DFT results

Q: What does PBEsol give for the wurtzite SiGe(11-20) surface (hydrogen-terminated film, 5.9 Å thick)?
A: The calculated band gap is 2.09 eV.
Experiment gives Si0.5Ge0.5 (alloy, amorphous) an optical gap of 1.43 eV (film, hydrogenated a-Si,Ge:H, about 50 at.% Ge, magnetron sputtered, Tauc plot).

Q: What does r2SCAN give for AlSb [F-43m]?
A: The cell volume per atom is 29.6 Å3/atom.
As measured, it has a volume of 28.86 Å³/atom (diffraction).

Task: estimate the PBEsol result for rock-salt HfC [Fm-3m].
Answer: formation energy -1.03 eV/atom
Measurements on HfC (Fm-3m) find a formation enthalpy of -52.3 kcal/mol (298 K).

Task: estimate the PBE result for a (100)-oriented surface of monoclinic ScInN₂ (scandium indium nitride) [C2/m] (20.6-Å-thick slab).
Answer: electron affinity χ 2.59 eV

Task: estimate the r2SCAN result for the chalcopyrite MgSiAs₂(110) surface (6.3-Å-thick slab).
Answer: electron affinity χ 4.73 eV

Q: What does PBEsol give for antiperovskite Ca3SnO [Pm-3m]?
A: The incompressibility is 60 GPa.

Task: estimate the PBE result for the rhombohedral AlBAs₂(11-20) surface [R3m] (9.3-Å-thick slab).
Answer: surface energy γ 0.52 J/m²

Q: What does HSE06@PBE give for a 2D form of monoclinic WMoS₄ (tungsten molybdenum sulfide) [C2/m] (2 layers thick)?
A: The calculated direct band gap is 2.199 eV.
Experimentally, bulk WMoS4 (alloy, P63/mmc) has a smallest direct gap of 1.85 eV (photoluminescence).

Q: What does PBEsol give for tetragonal Ni₈Ag₂Cu₂Sn₃Sb [I4/mmm]?
A: The cell volume per atom is 13.5 Å3/atom.

Task: estimate the LDA result for a (100)-oriented surface of tetragonal YTiGe (yttrium titanium germanide) [P4/nmm] (8.0-Å-thick slab).
Answer: density of states within about 0.2 eV of the Fermi energy 1.292 states/eV per atom

Task: estimate the PBE result for hexagonal SrTiTe₃ (strontium titanium telluride) [P6₃/mmc].
Answer: formation energy -0.93 eV/atom

Q: What does WC give for a (100)-oriented surface of orthorhombic Bi₂Se₃ (bismuth selenide) [Pnma] (5.8-Å-thick slab) (remark: doubtful: it includes the strain energy of another functional's geometry)?
A: The surface energy γ is 0.14 J/m².

Q: What does HSE06+D3(BJ) give for SrCaO2 [P-6m2]?
A: The calculated band gap is 4.65 eV.

Task: estimate the PBE result for the trigonal Nb₂CN(11-20) surface [P3m1] (4.9-Å-thick slab).
Answer: electron work function 3.87 eV

Q: What does PBEsol give for a neutral Ta vacancy defect in hexagonal ScTaInC (scandium tantalum indium carbide) [P-6m2] (supercell of 32 atoms)?
A: The mean outward NN displacement Δr around the defect is 0.077 Å and the max. displacement of host atoms is 0.098 Å.

Task: estimate the PBEsol result for a (11-20)-oriented surface of hexagonal TaNbN₂ (tantalum niobium nitride) [P-6m2] (4.4-Å-thick slab).
Answer: surface energy γ 2.81 J/m²